Simulation summary

CuAl2-type CrSb2, ↑↓↑↓ spin stacking of (001) planes by PBEsol => density of states within about 0.4 eV of the Fermi level 1.096 states/eV per atom, largest spin moment on one atom 0.000 μB, energy relative to the ferromagnetic start 145.6 meV per Cr atom; vs expt.: CrSb2 (marcasite/loellingite type, Pnnm): ordered moment = 1.94 μB (for Cr, 4 K, neutron diffraction)
trigonal RuNi2Si6 (P-3m1) by PET-OMat-S (machine-learned potential) => shear modulus (Hill average) 31.65 GPa, Young's modulus (Hill average) 88.79 GPa, elastic constant C11 188.3 GPa, elastic constant C12 130.8 GPa, elastic constant C13 125.7 GPa, elastic constant C33 233.3 GPa
monoclinic In2Al3As5 (C2), -1.5% (001) biaxial strain by PET-MAD-S 1.6 (machine-learned potential) => volume 24.5 Å³/atom
cubic NiCu7 (Fm-3m), +1% (001) biaxial strain by PET-OMat-S (machine-learned potential) => energy relative to the unstrained cell 0.907 meV/atom, mean in-plane stress, positive in tension 1.221 GPa
Sc3Ga2AlN6 (Cm) by PBE => lowest optical phonon at the zone centre (negative if imaginary) 112.3 cm⁻¹, mean electronic relative permittivity 6.343, long-wavelength refractive index (mean over directions) 2.519
LaAlO3 (P3m1) by WC (remark: doubtful: it includes the strain energy of another functional's geometry) => energy of formation -2.80 eV/atom; vs expt.: La2Al2O6 (R-3c): formation enthalpy = -3588 kJ/mol (298 K)
trigonal FeIr3Ni2 (P3m1) by r²SCAN => volume 12.5 Å³/atom
tetragonal HfCoNiSi2 (I-4m2), -1.6% (001) biaxial strain by r²SCAN => strain normal to the (001) plane 1.472 %
cubic CsSnBr3 (Pm-3m), +1% biaxial strain in the (110) plane, other dimensions held by r²SCAN => theoretical smallest direct gap 0.775 eV
Ge2SbPO (Cm), -2.25% biaxial strain in the (100) plane by PBEsol => longest distance from P to its first shell of neighbours 2.369 Å, strain normal to the (100) plane 1.139 %
orthorhombic GeSiC2 (Pmm2) by rev-vdW-DF2 => density 3.517 g/cm³, mean distance to the nearest neighbour 1.806 Å
1T-HfSe2 (P-3m1), -2% (0001) biaxial strain by r2SCAN+rVV10 => energy relative to the unstrained cell 10.10 meV/atom, mean in-plane stress, positive in tension -3.236 GPa
tetragonal CdTeMoO6 (P-42_1m), -3% (001) biaxial strain by rev-vdW-DF2 => volume 13.6 Å³/atom; vs expt.: unstrained CdTeMoO6 (P-421m): volume = 14.07 Å³/atom (293 K, diffraction)
monoclinic ScAlN2 (C2/m), ε_biax = +1.6% in the (010) plane, all other strains zero by r²SCAN => theoretical smallest direct gap 2.137 eV
LiGaO2 (Fd-3m) by MS2 => theoretical band gap 4.25 eV; vs expt.: LiGaO2 (orthorhombic, Pna21): band gap = 5.6 eV
hexagonal Y2GaAlO6 (P-6m2) by SevenNet-l3i5 (machine-learned potential) => energy of formation -2.96 eV/atom